Computed values

Co₂MoNi (I4̄m2), vanadium on the molybdenum site, substituted fraction x = 1/9; DFT (PBEsol); lattice constant a 3.524 Å; cell length c 7.239 Å; average nearest-neighbor distance at the 12-coordinate dopant site 2.492 Å; per-atom volume change ΔV/V0 -0.560 %
Ba₅Bi₂P (P1̄), Pb_Bi defect, substituted fraction x = 1/8; r2SCAN meta-GGA; lattice constant a 8.213 Å; lattice constant b 9.169 Å; cell length c 10.40 Å; average nearest-neighbor distance at the 8-coordinate dopant site 3.710 Å; per-atom volume change ΔV/V0 0.157 %
ordered Ba₀.₂₅Ca₀.₇₅Pd₂ (P3m1); r2SCAN meta-GGA; lattice constant a 5.481 Å; cell length c 9.022 Å
As₂BaIn₂ (P2/m); r2SCAN meta-GGA; lattice constant a 10.36 Å; lattice constant b 4.337 Å; cell length c 13.45 Å; β (conventional cell) 95.84 deg [observed: a = 10.275, b = 4.301, c = 13.332 Å (monoclinic EuGa2P2 type, single crystal, 200 K, single-crystal X-ray diffraction, on the paper's own axes)]
GaNb₂O₈Sc (P1̄); r2SCAN meta-GGA; lattice constant a 4.724 Å; lattice constant b 5.640 Å; cell length c 10.05 Å; density 5.314 g cm⁻³; mean nearest-neighbour (NN) spacing 1.931 Å; average nearest-neighbor distance around Sc (CN = 6) 2.113 Å
L21 AlCo₂Fe, Cu_Fe defect, substituted fraction x = 1/8; r2SCAN meta-GGA; lattice constant a 5.666 Å; average nearest-neighbor distance at the 8-coordinate dopant site 2.446 Å; per-atom volume change ΔV/V0 0.383 %
2H delafossite AgAlO₂, Pd_Al defect, substituted fraction x = 1/8; r2SCAN meta-GGA; lattice constant a 2.912 Å; cell length c 12.30 Å; average nearest-neighbor distance at the 6-coordinate dopant site 2.061 Å; per-atom volume change ΔV/V0 2.618 %
AmAs (Fm3̄m); DFT (PBEsol); lattice constant a 5.812 Å; density 10.76 g cm⁻³; mean nearest-neighbour (NN) spacing 2.906 Å; average nearest-neighbor distance around As (CN = 6) 2.906 Å [observed: a = 5.874 Å (NaCl type)]
La₃Mn₂O₁₄Sb₃ (R3̄m), Cu_Mn defect (8-fold site), substituted fraction x = 1/4; r2SCAN meta-GGA; lattice constant a 7.560 Å; cell length c 17.67 Å; average nearest-neighbor distance at the 2-coordinate dopant site 1.929 Å; per-atom volume change ΔV/V0 -0.734 %
C₂SSiTi₄ (Amm2); r2SCAN meta-GGA; lattice constant a 12.01 Å; lattice constant b 3.126 Å; cell length c 5.423 Å; density 4.497 g cm⁻³; mean nearest-neighbour (NN) spacing 2.251 Å; average nearest-neighbor distance around Si (CN = 6) 2.697 Å
Al₃Cu₃Ir₂ (P3m1); r2SCAN meta-GGA; lattice constant a 4.161 Å; cell length c 7.620 Å
CuFrO (Cmcm), F_O defect, 8.33% F-doped; r2SCAN meta-GGA; lattice constant a 6.205 Å; lattice constant b 10.59 Å; cell length c 4.998 Å; average nearest-neighbor distance at the 2-coordinate dopant site 1.967 Å; per-atom volume change ΔV/V0 0.876 %
Au; r2SCAN meta-GGA; lattice constant a 4.124 Å [observed: a = 4.07 Å (face-centered cubic, 293 K, printed as angstrom, possibly old kX scale)]
AgCd₂InSe₄ (I4̄2m), Zn_Ag defect, substituted fraction x = 1/4; r2SCAN meta-GGA; lattice constant a 6.124 Å; cell length c 12.14 Å; average nearest-neighbor distance at the 4-coordinate dopant site 2.509 Å; per-atom volume change ΔV/V0 -0.017 %
CaO₄Ru (I4₁/amd), Ir_Ru defect, substituted fraction x = 1/8; HSE06 hybrid DFT; lattice constant a 7.386 Å; cell length c 6.543 Å; average nearest-neighbor distance at the 4-coordinate dopant site 1.785 Å; per-atom volume change ΔV/V0 0.111 %
ordered Mg₀.₅Cd₀.₂₅Hg₀.₂₅Se (P3m1), Li_Cd defect, substituted fraction x = 1/4; r2SCAN meta-GGA; lattice constant a 4.255 Å; cell length c 13.95 Å; average nearest-neighbor distance at the 4-coordinate dopant site 2.527 Å; per-atom volume change ΔV/V0 -1.465 %
AlB2-type B₂Sc; r2SCAN meta-GGA; lattice constant a 3.142 Å; cell length c 3.527 Å [observed: a = 3.146, c = 3.518 Å (hexagonal)]
L21 Co₂CrIn, Sn_In defect, substituted fraction x = 1/8; DFT (PBEsol); lattice constant a 5.888 Å; average nearest-neighbor distance at the 8-coordinate dopant site 2.530 Å; per-atom volume change ΔV/V0 0.111 %
W2S3Te (P3m1); r²SCAN+D3(BJ); lattice constant a 3.253 Å; cell length c 25.62 Å
ReSSe₇W₃ (P1), Mo_W defect (next to 2 S and 4 Se), substituted fraction x = 1/6; r²SCAN+D3(BJ) (remark: doubtful: the cells may differ in a second way, such as a distortion that only some of them made, so their differences needn't come from the stated change); lattice constant a 3.270 Å; lattice constant b 5.666 Å; cell length c 13.48 Å; per-atom volume change ΔV/V0 0.196 %
AlB2-type B₂U; r2SCAN meta-GGA; lattice constant a 3.077 Å; cell length c 4.022 Å; density 13.07 g cm⁻³; mean nearest-neighbour (NN) spacing 2.079 Å; closest atom–atom distance 1.777 Å [observed: a = 3.131, c = 3.987 Å (AlB2 type), density 12.71 g/cm³ (AlB2 type, theoretical (X-ray) density)]
Al₂AuGaLa, (100) thin film, ~9 Å thick ({100} of the parent tetragonal lattice); DFT (PBEsol); lattice constant a 4.364 Å; lattice constant b 10.75 Å; mean nearest-neighbour (NN) spacing 2.691 Å; thickness excluding van der Waals radii 6.829 Å
Ir₄MgSn₃Sr₂ (P4̄m2); r2SCAN meta-GGA; lattice constant a 4.418 Å; cell length c 11.18 Å
AgCu₂PSe₄ (I4̄2m); r2SCAN meta-GGA; lattice constant a 5.787 Å; cell length c 10.39 Å; density 5.555 g cm⁻³; mean nearest-neighbour (NN) spacing 2.347 Å; closest atom–atom distance 2.262 Å